compound	symmetry	case	experimental value	functional	remark	result
Sc$_2$GeSb$_2$Te$_7$	P$\bar{3}$m1, no. 164	-	-	rVV10	-	harmonic mean of the directional hole effective masses 0.592 m_0; modulus of rigidity (Hill average) 17.89 GPa; E$_{Hill}$ 45.38 GPa; elastic stiffness coefficient c$_{11}$ 68.47 GPa; elastic stiffness coefficient c$_{12}$ 19.78 GPa
WPd$_3$	P6$_3$/mmc, no. 194	-	-	DFT (PBEsol)	-	mean atomic volume 14.6 Å³ per atom
wurtzite BeO	P63mc	+1.8% shear strain between [11-20] and [0001]	unstrained BeO (P63mc): band gap = 10.4 eV	DD-RSH-CAM	-	computed direct band gap 11.66 eV
LaLuO$_3$	P$\bar{6}$m2, no. 187	-	-	SevenNet-l3i5 (machine-learned potential)	-	bulk modulus 102 GPa
BaAuZnIn	R3m	-	-	HSE12s	-	lowest optical phonon frequency at Γ (imaginary shown as negative) 57.47 1/cm
ordered Cs$_{0.25}$Rb$_{0.75}$HSe	P1, no. 1	[100] axis strained uniaxially by -1%	-	r2SCAN meta-GGA	-	unit-cell edge length a 7.179 Å; cell parameter along the b axis 7.260 Å; crystallographic density D$_x$ 3.217 g/cm³; average distance from each atom to its closest neighbor 2.031 Å; maximum distance from Rb to its first-shell neighbors 3.881 Å; average lateral strain 0.129 %
YSc$_2$In$_3$Se$_6$	C2/m, no. 12	-	-	HSE06 hybrid DFT	-	computed energy gap 0.81 eV
SrTa$_2$S$_5$O	Cm, no. 8	uniaxial ε_[001] = +2%, ε$_⊥$ = 0	-	r2SCAN meta-GGA	-	lowest optical phonon frequency at Γ (imaginary shown as negative) -47.12 1/cm; average ε$_∞$ 7.024; static refractive index n(0) averaged over directions 2.650
ordered TaAs$_{0.25}$P$_{0.75}$	Cm, no. 8	-	-	r2SCAN meta-GGA	-	ω$_{max}$(Γ) of the simulation cell 405.4 1/cm
ZrMoC	P31m	-	-	r2SCAN meta-GGA	-	crystallographic density D$_x$ 7.682 g/cm³; average distance from each atom to its closest neighbor 2.181 Å; unit-cell edge length a 5.454 Å; cell parameter along the c axis 5.015 Å; average distance from the Zr site to its 3 nearest neighbors 2.297 Å
BeCdHgZnS$_4$	Pm, no. 6	-	-	r2SCAN meta-GGA	-	harmonic mean of the directional hole effective masses 0.409 m_0; modulus of rigidity (Hill average) 26.85 GPa; E$_{Hill}$ 71.53 GPa; Poisson's ratio (Hill) 0.332; polycrystalline longitudinal elastic wave velocity v$_l$ 4.566 km s⁻¹
PtSnTe3S	P3m1	-	-	rVV10	-	density of states within about 0.2 eV of the Fermi energy 0.518 states/eV per atom; modulus of rigidity (Hill average) 12.11 GPa; E$_{Hill}$ 33.58 GPa; elastic stiffness coefficient c$_{11}$ 98.12 GPa; elastic stiffness coefficient c$_{12}$ 47.59 GPa; elastic stiffness coefficient c$_{13}$ 34.99 GPa
tetragonal PbTiO3	P4mm	-	-	PBE0-1/3	-	computed direct band gap 5.253 eV
L12 TiIr$_3$	-	-	-	RPA@r2SCAN	-	E$_{form}$ -0.74 eV atom⁻¹
Ca$_6$Mg$_2$CuAg$_3$	I4mm, no. 107	-	-	PET-OMat-S (machine-learned potential)	-	transverse elastic wave velocity in the polycrystal 1.978 km s⁻¹; θ$_D$^el 219.1 K
K2AuI	Fm-3m	-	-	ωB97X	-	computed direct band gap 6.842 eV
AgCr$_2$BiBr$_8$	I422, no. 97	-	-	r2SCAN meta-GGA	not the ground state	mean atomic volume 28.0 Å³ per atom
β-Si$_3$N$_4$	-	-	volume = 10.39 Å³/atom (150 K, diffraction)	DFT-LDA	-	mean atomic volume 10.2 Å³ per atom
ordered MgHf$_{0.5}$Ti$_{0.5}$O$_3$	R3, no. 146	-	-	MS0	-	computed energy gap 4.35 eV
IrPtO$_4$	Cmmm, no. 65	-	-	MACE-MPA-0 (machine-learned potential)	-	ω$_{max}$(Γ) of the simulation cell 629.9 1/cm
ordered CoPt$_4$Zn$_{0.5}$Cd$_{0.5}$	I4/mmm, no. 139	at 10 GPa	-	HSE06 hybrid DFT	-	density of states within about 0.4 eV of the Fermi energy 0.350 states/eV per atom; spin polarization around the Fermi energy -4.23 %; maximum site-projected spin moment 2.411 μ_B
BaIrGa$_2$	R$\bar{3}$m, no. 166	-	-	DFT (PBEsol)	without LO-TO splitting	ω$_{max}$(Γ) 203 1/cm
LiAg4Br5	I4/m	-	-	SevenNet-l3i5 (machine-learned potential)	-	modulus of rigidity (Hill average) 7.63 GPa; E$_{Hill}$ 21.44 GPa; elastic stiffness coefficient c$_{11}$ 43.08 GPa; elastic stiffness coefficient c$_{12}$ 30.32 GPa; elastic stiffness coefficient c$_{13}$ 35.17 GPa; elastic stiffness coefficient c$_{33}$ 51.62 GPa
layered hexagonal MgMoN$_2$	-	(0001) biaxial strain, ε = +3%	-	HSE06 hybrid DFT	-	computed direct band gap 2.220 eV
Ba2Bi2O7	Imma	-	-	SevenNet-l3i5 (machine-learned potential)	-	E$_{form}$ -1.65 eV atom⁻¹
HfZrRh2As2	P-4m2	-	-	PBEsol+U	-	elastic stiffness coefficient c$_{13}$ 135.2 GPa; elastic stiffness coefficient c$_{33}$ 231.4 GPa; elastic stiffness coefficient c$_{44}$ 74.63 GPa; Poisson's ratio (Hill) 0.334; polycrystalline longitudinal elastic wave velocity v$_l$ 5.133 km s⁻¹; transverse elastic wave velocity in the polycrystal 2.566 km s⁻¹
TeSe$_3$O$_8$	Ama2, no. 40	[010] axis strained uniaxially by -3%	-	r2SCAN+D3(BJ)	-	strain energy E$_s$ 1.257 meV/atom; applied uniaxial stress (σ > 0 for tension) -0.915 GPa
VWIrCu	Pmmm, no. 47	-	-	HSE06 hybrid DFT	-	lowest optical phonon frequency at Γ (imaginary shown as negative) 115.8 1/cm
AgHg$_2$I$_5$	P1, no. 1	-	-	rev-vdW-DF2	-	mean atomic volume 40.1 Å³ per atom
Ti$_2$Sn	P6$_3$/mmc, no. 194	(0001) biaxial strain, ε = -1.5%	-	HSE06 hybrid DFT	-	strain energy E$_s$ 8.792 meV/atom; mean in-plane stress (negative in compression) -5.352 GPa
KGdTe$_2$	R$\bar{3}$m, no. 166	uniaxial ε_[0001] = +1.6%, ε$_⊥$ = 0	-	PET-OMat-S (machine-learned potential)	-	strain energy E$_s$ 1.086 meV/atom; applied uniaxial stress (σ > 0 for tension) 0.570 GPa
CsBaAs	P4/nmm, no. 129	-	-	DFT-LDA	-	mean atomic volume 41.1 Å³ per atom